First-principles data

KSrPS4 (No. 62) was studied in r²SCAN+rVV10, where its magnetic moment per atom equals 0.00 μB per atom. strontium cerium hydride (SrCeH4) (No. 123) was studied in r2SCAN (remark: the crystal is unstable), where its energy required to liberate one H2 molecule equals 1.75 eV per molecule. Nd2Zr3O8Br2 (No. 60) was studied in r²SCAN+rVV10, where its bulk modulus B equals 80 GPa. Within HSEsol, CdAsP (Pna21) is found to have a theoretical minimum direct energy gap of 1.92 eV, a theoretical SOC-corrected band gap of 1.77 eV, a mass density of 4.92 g cm⁻³ and a decomposition energy (negative if stable) of 26 meV/atom. Within HSE06, Sr2SiS4 (No. 11) is found to have a theoretical E_gap of 3.97 eV. Experimentally, Sr2SiS4 (P21/m) has an optical gap of 4.35 eV (roughly, the onset of absorption, at an unstated temperature, by diffuse reflectance, on a powder). Within r²SCAN+rVV10, rubidium bismuth sulfide (RbBiS2) (No. 166) is found to have a theoretical E_gap of 1.69 eV. Experimentally, it has a band gap of 1.36 eV (300 K, thermal gap). MgZnGe2As4 (No. 82) was studied in HSE06, where its theoretical E_gap equals 1.13 eV. Within r2SCAN, KMgBr3 (Pnma) is found to have a shear modulus of elasticity of 12 GPa and a modulus of elasticity in tension of 30 GPa. Within r2SCAN, antiperovskite Mg3AsN (No. 221) is found to have a ΔE_f of -0.89 eV per atom. Within r²SCAN+rVV10, rubidium niobium arsenide (Rb7NbAs4) (No. 31) is found to have a bulk modulus B of 17 GPa. Within r2SCAN, Cu3Si (P63/mmc) is found to have a bulk modulus B of 165 GPa. Within r²SCAN+U+rVV10, titanium vanadium oxide (TiV2O4) (No. 227) is found to have a mass density of 4.63 g cm⁻³ and a decomposition energy (negative if stable) of 7 meV/atom.